## NaMgAs (space group P4/nmm), -1.2% biaxial strain in the (001) plane
DFT (PBE) results
frequency of the lowest Γ-point optical mode (negative values denote imaginary frequencies): 91.69 1/cm

## copper aluminum oxide (CuAlO$_2$) (space group R3m, #160), 1.5 GPa
DFT (PBE) results
a-axis lattice constant: 3.124 angstrom
density ρ: 4.462 g/cc
average nearest-neighbor distance: 1.839 angstrom
⟨d⟩ from the Al site to its 4 NNs: 1.837 angstrom
measured: CuAlO2 (rhombohedral, R-3m) at ambient pressure: density = 5.104 g/cm³ (X-ray)

## strontium lead titanium oxide (Sr$_2$PbTiO$_6$) (space group P4/mmm, #123)
DFT (PBEsol) results
remark: without LO-TO splitting
top zone-centre optical mode: 769 1/cm

## AgCl$_4$Sb (space group C2/m, #12), (100) biaxial strain, ε = +1%
PBE+D3(BJ) results
V/N: 27.1 Å³ per atom

## indium gallium aluminum nitride (In$_2$Ga$_2$AlN$_5$) (space group C222$_1$, #20), uniaxial strain ∥ [010]: +0.5%
HSE06@PBE results
calculated lowest direct bandgap: 1.629 eV

## CdZn3O4 (space group Cm), P1 order with 46% unlike pairs
WC results
calculated energy gap: 0.45 eV
measured: CdZn3O4 (alloy, P63mc): band gap = 2.46 eV (film, near-band-edge luminescence)

## Hg3S2Se (space group P-3m1)
PET-OMAD-S (machine-learned potential) results
enthalpy of formation: -0.09 eV/atom

## barium lead tungsten oxide (Ba$_2$PbWO$_6$) (space group I4/m, #87)
DFT (PBEsol) results
enthalpy of formation: -2.43 eV/atom

## EuO (space group R3m)
DFT (PBEsol) results
remark: not the ground state
V/N: 19.5 Å³ per atom
measured: EuO (Fm-3m): volume = 17.01 Å³/atom (diffraction)

## NbWO5 (space group I4mm)
PET-OMAD-S (machine-learned potential) results
V/N: 18.3 Å³ per atom

## intermetallic Nd$_3$NiAu$_5$ (space group R$\bar{3}$, #148)
DFT (PBE) results
V/N: 22.4 Å³ per atom

## Au2P3 (space group C2/m)
PET-MAD-S 1.6 (machine-learned potential) results
V/N: 19.1 Å³ per atom
measured: volume = 18.77 Å³/atom (diffraction)

## intermetallic ScMg$_3$ (space group Pm$\bar{3}$m, #221)
AM05 results
V/N: 22.6 Å³ per atom

## calcium titanium manganese oxide (Ca$_2$TiMnO$_6$) (space group Fm$\bar{3}$m, #225)
SevenNet-l3i5 (machine-learned potential) results
remark: not the ground state; without LO-TO splitting
top zone-centre optical mode: 802 1/cm

## aluminum nitride (AlN), uniaxial strain ∥ [0001]: +0.8%
DFT (r2SCAN) results
calculated lowest direct bandgap: 4.937 eV
measured: unstrained AlN (P63mc): band gap = 6.1 eV

## SSeZr, atomically thin sheet
DFT (PBEsol) results
remark: doubtful
VBM depth below vacuum: 5.81 eV

## AsN$_2$Sb, atomically thin sheet
revPBE results
CBM depth below vacuum: 2.87 eV

## intermetallic CeZn$_5$ (space group P6/mmm, #191), (11$\bar{2}$0) biaxial strain, ε = +1.2%
PET-OMat-S (machine-learned potential) results
V/N: 18.1 Å³ per atom
measured: unstrained CeZn5 (P6/mmm): volume = 18.06 Å³/atom (diffraction)

## HfTiB2 (space group R-3m), on the lattice of HfTiC2
DFT (PBE) results
average nearest-neighbor distance: 2.217 angstrom
⟨d⟩ from the B site to its 6 NNs: 2.252 angstrom

## yttrium gallium aluminum nitride (Y$_3$GaAlN$_5$) (space group Cm, #8)
DFT (LDA) results
hole effective mass (harmonic mean over directions): 0.508 m₀

## α-O$_3$W (space group P4/nmm, #129), (001) biaxial strain, ε = -0.8%
PET-MAD-S 1.6 (machine-learned potential) results
frequency of the lowest Γ-point optical mode (negative values denote imaginary frequencies): -102.4 1/cm

## cesium cadmium phosphide (CsCd$_4$P$_3$) (space group R$\bar{3}$m, #166)
LDA (VWN) results
calculated energy gap: 0.00 eV

## silver copper antimonide (AgCu$_5$Sb$_2$) (space group Amm2, #38), (001) biaxial strain, ε = -1%
PET-OMat-S (machine-learned potential) results
ΔE vs. the undeformed cell: 0.717 meV atom⁻¹
mean biaxial stress (tension positive): -0.796 GPa

## thorium hafnium oxide (ThHf$_2$O$_6$) (space group P$\bar{3}$1m, #162)
DFT (r2SCAN) results
remark: doubtful: two programs disagree under PBEsol
enthalpy of formation: -3.82 eV/atom